Computed values

- cubic tricobalt tetroxide: revPBE calculated direct band gap 0.41 eV
- BaHgSe2 in #26, using the r2SCAN-rVV10 relaxed structure: QSGW calculated direct band gap 2.20 eV [measured: band gap 1.56 eV (optical diffuse reflectance spectroscopy)]